First-principles data

Within GGA-PBE, a gallium-on-thallium substitution (Ga_Tl) in TlPb [R-3m] (dopant: Ga, 12.5%) is found to have a density of states within about 0.4 eV of the Fermi energy of 0.463 states/eV per atom. Within GGA-PBE, Sc4InAlBN7 [Cm] is found to have a mean interatomic distance between aluminum and its 6 nearest neighbouring atoms of 2.128 Å and a mean interatomic distance between boron and its 6 nearest neighbouring atoms of 2.087 Å. FeYAsS [P4/nmm] was studied in GGA-PBE, where its enthalpy of formation equals -0.9 eV atom⁻¹. Within HSE06@PBE, GeSiO4 [P21/c] is found to have a calculated VBM–CBM gap of 5.0 eV. The (010) facet of Ge3SSeTe [Cm] (t_film = 8.0 Å) was studied in GGA-PBEsol (remark: doubtful: it includes the strain energy of another functional's geometry), where its E_surf equals 0.3 J/m2. Within GGA-PBEsol, neutral antisite zirconium on the germanium sublattice (Zr_Ge) in HfZrGeTiO8 [I-4] (60-atom supercell) is found to have a mean radial displacement of the defect's first coordination shell (positive outward) of 0.189 Å and a displacement d_max of the most displaced host atom of 0.189 Å. Within GGA-PBE, a neutral vanadium self-interstitial in corundum-type V2O3 [R-3c] (40-atom supercell) is found to have a displacement d_max of the most displaced host atom of 0.336 Å. The (001) facet of TlI [Fm-3m] (t_film = 7.1 Å) was studied in revPBE, where its calculated lowest direct band-gap energy E_dir equals 2.950 eV. In experiments on bulk TlI (Cmcm), the band gap is 2.79 eV. A titanium-on-hafnium substitution (Ti_Hf) in HfO2 [Pca2_1] (1/8 substitution) was studied in GGA-PBEsol (remark: doubtful), where its substitution energy E_sub equals 1.7 eV. Within GGA-PBEsol, a neutral zirconium-site vacancy (V_Zr) in Co2ZrSi2 [I4/mmm] (25-atom supercell) is found to have a density of states within about 0.4 eV of the Fermi energy of 0.542 states/eV per atom. Within PET-OMat-S (machine-learned potential), Sb [Im-3m] is found to have an incompressibility of 62 GPa. Experiment gives Sb (R-3m) a bulk modulus of 42 GPa (298 K). Within PET-MAD-S 1.6 (machine-learned potential), the (11-20) facet of Ti4SiPd [P-6m2] (t_film = 9.0 Å) is found to have an E_surf of 1.8 J/m2. Within GGA-PBEsol, N substituting for O (next to 1 Cd and 3 In) in CdZnIn4O8 [F-43m] (6.25% N) is found to have a total magnetic moment per cell of 0.999 Bohr magnetons and a maximum spin magnetic moment on a single atom of 0.411 Bohr magnetons. InGaO3 [R-3] was studied in GGA-PBE, where its mean atomic volume equals 12 A^3/atom. When InGaO3 (P63/mmc) is measured, the volume is 11.42 Å³/atom (diffraction). The (110) surface of CoNiB [Fmmm] (7.1 Å film) was studied in vdW-DF, where its density of states within about 0.2 eV of the Fermi energy equals 0.979 states/eV per atom, its spin polarization near EF equals -41.75 % and its maximum spin magnetic moment on a single atom equals 1.177 Bohr magnetons. Within LDA, an atomically thin sheet of ordered HfSe0.25S1.75 is found to have an ionisation energy of 6.3 eV.